Ni<sub>2</sub>PtCu<sub>3</sub> in P3m1
functional: r²SCAN
formation energy per atom: 0.01 eV per atom

CaKAs in P4/nmm
functional: PBEsol
orientationally averaged electronic relative permittivity ε<sub>r</sub>,∞: 5.918
static refractive index n(0) averaged over directions: 2.433

AlFeHfMo in P4mm
functional: PBEsol+SOC
mean density of states in a window of roughly ±0.2 eV centred on E<sub>F</sub>: 0.905 states/eV per atom
largest atomic spin magnetic moment: 1.110 Bohr magnetons
maximum on-site orbital magnetic moment (absolute value): 0.032 Bohr magnetons

Ti<sub>2</sub>As<sub>3</sub>S in P4mm
functional: revTPSS
formation energy per atom: -0.78 eV per atom

NbTa2Mo5 in I4/mmm
functional: rev-vdW-DF2
calculated VBM–CBM gap: 0.00 eV

Sn<sub>2</sub>RuMgO<sub>6</sub> in C2/m
functional: MVS
mean density of states in a window of roughly ±0.2 eV centred on E<sub>F</sub>: 0.309 states/eV per atom
spin polarization P close to the Fermi level: -69.53 %
largest atomic spin magnetic moment: 0.516 Bohr magnetons

Mg<sub>3</sub>Sc in P6<sub>3</sub>/mmc
functional: PBEsol
mean density of states in a window of roughly ±0.2 eV centred on E<sub>F</sub>: 0.929 states/eV per atom

Pd<sub>3</sub>Sc<sub>2</sub>Mg in P4/mmm, +2.4% uniaxial deformation along [110]
functional: PBEsol
remark: doubtful
mean density of states in a window of roughly ±0.2 eV centred on E<sub>F</sub>: 0.502 states/eV per atom

Cs<sub>3</sub>OI in Pm-3m
functional: SevenNet-0 (machine-learned potential)
lowest ω<sub>opt</sub>(Γ) (< 0 if imaginary): 24.85 cm⁻¹

AlGa<sub>4</sub>In<sub>2</sub>N<sub>7</sub> in Imm2
functional: HSE06
calculated minimum vertical band gap: 1.938 eV

WK<sub>2</sub>O<sub>2</sub>F<sub>4</sub> in C2/m
functional: r²SCAN
ρ: 4.522 g/cm³
average nearest-neighbor distance ⟨d<sub>NN</sub>⟩: 2.083 Å
lattice constant a: 10.25 Å
lattice constant b: 5.672 Å
c-axis lattice parameter: 4.676 Å
cell angle beta (conventional cell): 91.27 degrees

ZnPdY in Cmcm
functional: BEEF-vdW
formation energy per atom: -0.72 eV per atom

Al<sub>2</sub>O<sub>3</sub> in C2/m
functional: r²SCAN
volume per atom: 9.0 Å^3/atom
experimental value: Al2O3 (R-3c): volume = 8.50 Å³/atom (diffraction)

Nb<sub>4</sub>Zr in C2/m
functional: PBEsol
volume per atom: 18.3 Å^3/atom

NbCsK<sub>2</sub>O<sub>4</sub> in I-4
functional: MVS
calculated minimum vertical band gap: 4.502 eV

ZnMg<sub>3</sub>O<sub>4</sub> in Cmmm, -1% biaxial strain parallel to (001)
functional: PBEsol
calculated VBM–CBM gap: 3.39 eV